PBEsol run on Rb₃AuGe₄ [#59] finished: calculated bandgap energy = 0.85 eV
PBEsol+D3(BJ) run on Mg₂ZnO₃ [#71], (010) slab, 8.5 Å slab finished: calculated bandgap energy = 2.55 eV
PBE0@PBE run on Sr₄TeSe₃ [#221] finished: calculated bandgap energy = 3.56 eV
HSE06@PBE run on Sb₄Se₃S₃, nanosheet finished: calculated bandgap energy = 1.50 eV
PBE run on Sc₂O₃ [#148], (11-20) slab, 10.7 Å slab finished: calculated bandgap energy = 3.75 eV [observed: bulk Sc2O3 (cubic, Ia-3): band gap = 6.0 eV]
r2SCAN run on Na₄IrO₄ [#87], (001) slab, 4.8 Å slab finished: calculated bandgap energy = 1.32 eV
TASK run on Ba2SrCaTi4O12 [Imm2] finished: calculated bandgap energy = 2.86 eV
PBE+D3(BJ) run on Ni₂SeTe [#160], nanosheet, 3 ML finished: calculated bandgap energy = 0.00 eV
PBE run on NaGe₂N₃ [#36] finished: calculated bandgap energy = 2.28 eV
PBE run on Cd₃Zn₂S₅ [#8], (010) slab, 6.0 Å slab finished: calculated bandgap energy = 1.93 eV
HSE06@PBE run on Ruddlesden-Popper Ba₂ZrO₄, (001) slab, 13.4 Å slab finished: calculated bandgap energy = 4.17 eV
PBE run on Cd2SnO4, (010) film, about 10 Å thick, with Ge for the outermost Cd finished: calculated bandgap energy = 1.49 eV
PBEsol run on InAlAsP [#156], (11-20) slab, 6.2 Å slab finished: calculated bandgap energy = 1.15 eV
HSE06@PBE run on RbF [#225], (001) slab, 16.4 Å slab finished: calculated bandgap energy = 6.80 eV [observed: bulk RbF (NaCl structure, Fm-3m): band gap = 10.3 eV]
HSE06@PBE run on Na2HCl [R-3m], (11-20) surface, 3.7 Å film finished: calculated bandgap energy = 4.44 eV
LAK run on AlSb finished: calculated bandgap energy = 1.70 eV [observed: band gap = 1.65 eV (zincblende)]
HSE06 run on wurtzite GaAs finished: calculated bandgap energy = 1.46 eV [observed: GaAs (zincblende, F-43m): band gap = 1.42 eV (300 K, spectroscopic ellipsometry)]
HSE06 run on MgO finished: calculated bandgap energy = 6.20 eV [observed: band gap = 7.77 eV (reflectance)]
HSE06@PBE run on Sn₂S₃Se [#6], nanosheet, 2 ML finished: calculated bandgap energy = 1.66 eV
PBE0@PBE run on alpha-GeSe [#62], nanosheet, 2 ML finished: calculated bandgap energy = 2.08 eV [observed: GeSe (Pnma): band gap = 1.26 eV (nanostructure, 4 layers, diffuse reflectance)]
HSE06@PBE run on HfSiO4 [I-4m2], (100) surface, 7.5 Å film finished: calculated bandgap energy = 4.90 eV [observed: bulk HfSiO4 (amorphous): band gap = 6.0 eV]
PBE run on LiBGeO₄ [#82] finished: calculated bandgap energy = 4.77 eV
PBE run on Rb2ClBr [P4/mmm], (110) surface, 5.8 Å film finished: calculated bandgap energy = 3.88 eV
revTPSS run on Cs₃Mg₃BrCl₈ [#8] finished: calculated bandgap energy = 5.03 eV